Volume: calculated and measured

BaMnF4 (Cmc21). Calculations give 15.84 Å³/atom with r2SCAN meta-GGA, 15.58 Å³/atom with DFT (PBEsol), 16.21 Å³/atom with HSE06 hybrid DFT, 16.96 Å³/atom with vdW-DF2 and 14.65 Å³/atom with DFT-LDA. Experiment gives 15.93 Å³/atom (245 K, diffraction) and 16.13 Å³/atom (296 K, diffraction).

Na2Ge2Se5 (Cmcm). Calculations give 27.17 Å³/atom with DFT (PBEsol), 28.9 Å³/atom with MACE-MPA-0 (machine-learned potential) and 27.24 Å³/atom with r²SCAN+rVV10. Measurements give 27.66 Å³/atom (diffraction).

BaB2S4 (Cc). Calculations give 20.1 Å³/atom with PBEsol+D3, 22.21 Å³/atom with DFT (PBE), 22.44 Å³/atom with MACE-MPA-0 (machine-learned potential), 21.65 Å³/atom with r2SCAN meta-GGA and 20.72 Å³/atom with DFT (PBEsol). Measurements give 20.99 Å³/atom (diffraction).

PrHg (Pm-3m). Calculations give 28.37 Å³/atom with r2SCAN meta-GGA and 28.92 Å³/atom with DFT (PBE). Measurements give 27.41 Å³/atom (diffraction).

C7H8CuN4S2 (P-1). Calculations give 10.8 Å³/atom with HSE06+D3(BJ), 10.73 Å³/atom with r²SCAN+D3(BJ), 10.67 Å³/atom with r²SCAN+rVV10, 9.917 Å³/atom with CHGNet 0.3.0+D3(BJ) (machine-learned potential) and 10.91 Å³/atom with rVV10. In the lab it is 11.05 Å³/atom (100 K, diffraction).

CuTh2(PO4)3 (C2/c). Calculations give 13.87 Å³/atom with r2SCAN meta-GGA. Measurements give 13.72 Å³/atom (diffraction).

C5H9DyN2O8 (C2221). Calculations give 10.17 Å³/atom with r²SCAN+rVV10. Measurements give 10.46 Å³/atom (296 K, diffraction).

CdP4 (P21/c). Calculations give 19.54 Å³/atom with DFT-LDA, 20.07 Å³/atom with DFT (PBEsol), 20.69 Å³/atom with r2SCAN meta-GGA, 20.62 Å³/atom with PBE0 and 21.1 Å³/atom with DFT (PBE). Experiment gives 20.67 Å³/atom (diffraction).